DFT results

Mg6BiSb3 in Cm by PET-OMAD-S (machine-learned potential) => modulus of rigidity (Hill average) 18.01 GPa, aggregate Young's modulus Y (VRH) 47.41 GPa, highest Gamma-point phonon wavenumber of the calculated cell 283.0 cm⁻¹, Mg₃Sb₂–Mg₃Bi₂ mixing energy (P3̄m1 endmembers as reference) 2.273 meV/atom, Hill-averaged Poisson ratio 0.316, longitudinal wave speed cL in a polycrystal 3.828 km s⁻¹
PtNiSi₄ in R3̄m, at the lattice parameters of CoNiSi₄ by DFT-PBEsol => DOS near EF (about ±0.2 eV) 0.283 states/eV per atom
beta-tin, (001) plane strained biaxially by +3% by DFT-PBEsol => mean atomic volume 28.0 Å³ per atom [measured: unstrained Sn (I41/amd): volume = 27.06 Å³/atom (298 K, diffraction)]
NbRuPtAl in P4mm by PET-MAD-S 1.6 (machine-learned potential) => modulus of rigidity (Hill average) 65.44 GPa, aggregate Young's modulus Y (VRH) 177.0 GPa, c11 245.5 GPa, c12 180.6 GPa, c13 166.2 GPa, c33 283.2 GPa
silver subfluoride (Ag₂F) in P3̄m1 by DFT-r2SCAN (remark: without LO-TO splitting) => maximum zone-center phonon frequency (no LO-TO splitting) 261 cm⁻¹
antifluorite sodium telluride, uniaxial [001] strain of -3%, laterally clamped by DFT (LDA) => strain energy 3.203 meV/atom, uniaxial stress (tension positive) -1.135 GPa
NiCu2Pt in F-43m by DFT-PBE => DOS near EF (about ±0.2 eV) 0.997 states/eV per atom, average Fermi velocity 2.157 10⁵ m/s, spin polarization ratio near the Fermi energy -37.41 %, largest on-site spin moment 0.301 μB
defect chalcopyrite mercury thiogallate by HSE06@PBE => calculated Eg^dir 2.686 eV [measured: smallest direct gap = 2.84 eV (thiogallate, 300 K, optical)]
ordered ScSe₀.₇₅S₀.₂₅ in Pm3̄m by DFT-PBEsol => mean atomic volume 19.0 Å³ per atom
rock-salt sodium iodide by DFT-PBEsol => modulus of rigidity (Hill average) 9.14 GPa, aggregate Young's modulus Y (VRH) 23.27 GPa, c11 36.07 GPa, c12 7.60 GPa, c44 6.74 GPa [measured: shear modulus = 8.4 GPa, Young's modulus = 21.85 GPa (NaCl structure, polycrystal, 298 K, Voigt-Reuss-Hill average of single-crystal constants, from single-crystal elastic constants), C11 = 30.2 GPa (cubic, single crystal, 298 K), C12 = 9 GPa (cubic, single crystal, 298 K), C44 = 7.33 GPa (300 K)]
Heusler LiIrGa₂, pressure: 6 GPa by DFT-PBEsol => DOS near EF (about ±0.2 eV) 0.361 states/eV per atom, average Fermi velocity 8.483 10⁵ m/s, modulus of rigidity (Hill average) 46.92 GPa, aggregate Young's modulus Y (VRH) 128.8 GPa, c11 187.2 GPa, c12 159.7 GPa
double perovskite Ba₂InSbO₆ by HSEsol => calculated Eg^dir 2.450 eV
GaAl₂N₃ in I4/mmm, (100) plane strained biaxially by -2.25% by DFT-PBE (remark: doubtful) => electron band mass 0.36 m_e
ordered W₀.₅Mo₀.₅Si₂ in Cmmm by DFT-PBEsol => frequency of the lowest Γ-point optical mode (negative values denote imaginary frequencies) 176.2 cm⁻¹, electron-phonon mass enhancement parameter λ 0.090, mean free path le of conduction electrons at 300 K 39.51 nm
magnesium oxide (MgO) by revPBE => Hill-averaged Poisson ratio 0.188, longitudinal wave speed cL in a polycrystal 9.194 km s⁻¹, transverse acoustic velocity vT in polycrystalline form 5.697 km s⁻¹, Debye characteristic temperature from elastic data 872.1 K [measured: Poisson's ratio = 0.185 (rock salt, 300 K, Hill average of single-crystal constants, ultrasonic pulse), longitudinal speed of sound = 9.692 km/s, transverse speed of sound = 6.039 km/s (rock salt, 293 K, Hill average of single-crystal constants, resonance), Debye temperature = 946 K (periclase, single crystal)]
wurtzite zinc sulphide by GLLB-SC => hole conductivity effective mass (directional harmonic mean) 0.456 m_e [measured: hole mass = 1.4 m_e (along c, top)]
NiRuAl2 in P4/mmm by DFT-PBEsol => compression modulus 192 GPa
In₂NAs in R3m by DFT-PBEsol => mean atomic volume 21.2 Å³ per atom
wurtzite BP in P63mc, at 1.5 GPa by vdW-DF-cx => calculated Eg^dir 2.745 eV [measured: BP (F-43m): smallest direct gap = 4.25 eV (film, photo- and electroreflectance)]
Ti₂CSn MAX phase by DFT (LDA) => mean atomic volume 14.1 Å³ per atom
Sc₂AlN₃ in P3̄m1 by DFT-PBEsol => mass per unit volume 4.315 g/cm3, average distance from each atom to its closest neighbor 2.152 angstrom, a-axis lattice constant 3.074 angstrom, cell length c 7.473 angstrom, average Al-site bond length (6 nearest neighbors) 2.102 angstrom
ordered Mg₀.₅Cd₀.₅Se in R3m by DFT-PBEsol => c33 77.49 GPa, c44 13.02 GPa, Hill-averaged Poisson ratio 0.362, longitudinal wave speed cL in a polycrystal 3.944 km s⁻¹, transverse acoustic velocity vT in polycrystalline form 1.832 km s⁻¹, Debye characteristic temperature from elastic data 204.3 K
AlB₃N₄ in P4̄3m by GW (G0W0@PBEsol) => calculated bandgap energy 5.14 eV
LaCo₂B₂ in I4/mmm, +1% uniaxial strain parallel to [001] by DFT-r2SCAN => DOS near EF (about ±0.2 eV) 0.410 states/eV per atom, orientationally averaged unscreened plasma frequency 3.837 eV, Drude ħω_p (ab-plane component) 3.625 eV, ωp ∥ c 4.230 eV, orientation-averaged ρλ product 14.50 10⁻¹⁶ Ω m², basal-plane ρλ 16.00 10⁻¹⁶ Ω m²